Li5SbO5 (C2/m, monoclinic), -1.5% uniaxial strain along [001] by PBEsol → maximum first-shell bond length around lithium 2.221 angstrom, average transverse strain 0.228 %
Zr2CN (P4/mmm), +3% biaxial strain in the (100) plane by PBEsol (remark: without LO-TO splitting) → top zone-centre optical mode 510 cm-1
MoTe2, ultrathin sheet by rVV10 → mean 2D Young's modulus 73.89 N/m
Ag3PO4 (C2/c, monoclinic), +2% biaxial strain in the (010) plane, other dimensions held by PBE → mean distance to the closest neighbouring atom 1.829 angstrom, minimum first-shell distance around P 1.560 angstrom, maximum first-shell bond length around phosphorus 1.581 angstrom
NaLaTi2O6 (Amm2, orthorhombic), +2.4% biaxial strain in the (010) plane, other dimensions held by PBE (remark: doubtful) → harmonic average of the effective mass of holes over crystal directions 1.300 m₀
MgCd5S6 (P31m, trigonal), +2% uniaxial strain along [0001] by GLLB-SC → calculated minimum direct energy gap 2.829 eV
NbW3Se8 (Pmm2, orthorhombic) by r2SCAN (remark: doubtful: it includes the strain energy of another functional's geometry) → E_f -0.69 eV per atom
cubic LaTiO3 by LDA → V/N 11.7 Å^3/atom; vs expt.: volume = 12.05 Å³/atom (diffraction)
GaBAsSb (R3m, rhombohedral) by SCAN → density of states N(E) averaged over approximately E_F ± 0.2 eV 0.340 states/eV per atom, mean carrier speed at the Fermi energy 9.504 10⁵ m/s
MoAl (R-3m, rhombohedral) by LDA → density of states N(E) averaged over approximately E_F ± 0.2 eV 0.625 states/eV per atom, mean carrier speed at the Fermi energy 6.091 10⁵ m/s
GaI (C2/m) by r2SCAN+rVV10 → calculated minimum direct energy gap 1.315 eV
In2CO (P4/mmm, tetragonal), -2% biaxial strain in the (001) plane by PBE → cell parameter a 3.370 angstrom, lattice constant c 4.722 angstrom, ρ 7.977 g/cm³, mean distance to the closest neighbouring atom 2.361 angstrom, minimum first-shell distance around C 2.361 angstrom, maximum first-shell bond length around carbon 2.383 angstrom